DFT results

LuRu<sub>2</sub>GeC [Cmcm] by DFT (PBEsol) => volume 14.9 Å³ per atom
Mn2Fe3AlS8 [R-3m] by hybrid DFT (HSE06) => volume 18.9 Å³ per atom
KBiNb<sub>2</sub>O<sub>6</sub> [I-42m] by LAK => volume 13.3 Å³ per atom
La<sub>4</sub>SbAs<sub>2</sub>Te [P2/m] by PET-MAD-S 1.6 (machine-learned potential) => volume 32.0 Å³ per atom
TaVO<sub>5</sub> [Pmc2<sub>1</sub>], +1.5% isotropic strain within the (001) plane by DFT (PBEsol) => volume 15.8 Å³ per atom [experiment: unstrained TaVO5 (Pnma): volume 16.19 Å³/atom (diffraction)]
FePt12In3 [P4/mmm] by DFT (r2SCAN) => volume 15.8 Å³ per atom
BaCu<sub>2</sub>O<sub>2</sub> [I4<sub>1</sub>/amd], +3% isotropic strain within the (001) plane by rigid-ion Morse (force field) (remark: doubtful: it relaxed to a cell whose proportions differ from the given one's by over 8%) => volume 16.7 Å³ per atom [experiment: unstrained BaCu2O2 (I41/amd): volume 16.48 Å³/atom (diffraction)]
Nb<sub>2</sub>Cu [I4/mcm] by DFT (LDA) => volume 15.3 Å³ per atom
Ba<sub>2</sub>FePbO<sub>6</sub> [Fm-3m] by PET-OMat-S (machine-learned potential) (remark: not the ground state) => volume 14.7 Å³ per atom
In2WO6 [C2/m] by PET-OMat-S (machine-learned potential) => volume 13.1 Å³ per atom
MgNb<sub>5</sub>O<sub>12</sub> [C2] by DFT (PBEsol) => volume 15.9 Å³ per atom
MnFe<sub>4</sub>Al<sub>3</sub> [P4/mmm], +2% [001] uniaxial strain by hybrid DFT (HSE06) (remark: doubtful: the cell isn't fully relaxed) => volume 14.0 Å³ per atom
3R-TaSe2 [R3m], at 8 GPa by HSE06+D3(BJ) => volume 18.5 Å³ per atom [experiment: TaSe2 (P63/mmc) at ambient pressure: volume 21.58 Å³/atom (diffraction)]
BaCuBiS<sub>3</sub> [P2<sub>1</sub>/m], +1.5% [010] uniaxial strain by DFT (PBEsol) => volume 24.5 Å³ per atom
Y<sub>3</sub>ScO<sub>6</sub> [R-3], +1.5% isotropic strain within the (10-10) plane by PET-OMAD-S (machine-learned potential) => volume 14.1 Å³ per atom
Ba<sub>2</sub>Pd<sub>2</sub>Ag [C2/c] by DFT (r2SCAN) => volume 26.8 Å³ per atom
Ag<sub>3</sub>AuCd<sub>2</sub>Ge<sub>2</sub>S<sub>4</sub>Se<sub>4</sub> [C2] by hybrid DFT (HSE06) => volume 25.1 Å³ per atom
Si<sub>2</sub>H<sub>2</sub>Cl<sub>4</sub> [P2<sub>1</sub>/c] by r2SCAN+rVV10 => volume 22.6 Å³ per atom
Cu<sub>4</sub>Ru<sub>2</sub>NiAl<sub>9</sub> [P4mm] by DFT (PBEsol) => volume 13.2 Å³ per atom
Si<sub>5</sub>Ge<sub>3</sub>C<sub>2</sub> [Cm], pressure: 6 GPa by DFT (r2SCAN) => volume 15.7 Å³ per atom
Ni<sub>3</sub>AuC [Pm-3m] by SOGGA => volume 10.8 Å³ per atom
LiTlTiF6 [P312], -1.5% biaxial strain in the (0001) plane by DFT (r2SCAN) => volume 15.4 Å³ per atom
PdAu<sub>4</sub>Ag<sub>3</sub> [I4/mmm], +2.4% isotropic strain within the (001) plane by r2SCAN+D3(BJ)+SOC => volume 16.7 Å³ per atom
FeCoNi<sub>3</sub> [Imm2] by PET-OMat-S (machine-learned potential) => volume 11.0 Å³ per atom